According to r2SCAN+rVV10, PrPd2Hg4Tl3 (I-4m2, #119) has a volume of 23.9 Å³/atom.

At the r2SCAN level, Y4ZrIn3 (P-31m, #162) shows a volume of 28.0 Å³/atom.

According to r2SCAN, CuZn2GaS4 (Pmn21, #31) has a volume of 19.1 Å³/atom. Measurements on CuZn2GaS4 (I-42m) find a volume of 19.03 Å³/atom (299 K, diffraction).

According to r2SCAN+rVV10, CsSbSe2 (R-3m, #166) has a volume of 32.2 Å³/atom. Experiment gives CsSbSe2 (P21/c) a volume of 35.65 Å³/atom (diffraction).

According to r2SCAN+D4, LaTeCl (P4/nmm, #129) has a volume of 28.5 Å³/atom.

According to r2SCAN, Lu3YB4 (R-3m) has a volume of 15.6 Å³/atom.

At the r2SCAN+rVV10 level, La7Lu (Fm-3m, #225) shows a volume of 35.0 Å³/atom.

At the r2SCAN level, TlPb2Ta3O10 (P4/mmm, #123) shows a volume of 14.8 Å³/atom.

At the r2SCAN level, Ca3Sc2Ti3O12 (R3) shows a volume of 11.9 Å³/atom.

At the r2SCAN+rVV10 level, AgInTeS (I212121, #24) shows a volume of 28.4 Å³/atom.

At the HSE06 level, Li2ZnSiS4 (I-4, #82) shows a volume of 19.5 Å³/atom.

According to r2SCAN+rVV10, rock-salt CsF (Fm-3m) has a volume of 26.3 Å³/atom. When it is measured, the volume is 27.11 Å³/atom (diffraction).

According to r2SCAN, YTaB4 (Cmmm, #65) has a volume of 10.9 Å³/atom.

At the r2SCAN+rVV10 level, thallium tetrachloroaurate (TlAuCl4) (I41/a, #88) shows a volume of 27.6 Å³/atom. Measurements on TlAuCl4 (C2/c) find a volume of 28.26 Å³/atom (diffraction).

At the PBE level, ReOsB4 (P-6m2, #187) shows a volume of 9.1 Å³/atom.

At the r2SCAN level, BaI2 (Pmn21) shows a volume of 49.4 Å³/atom. In experiments on BaI2 (Pnma), the volume is 42.18 Å³/atom (diffraction).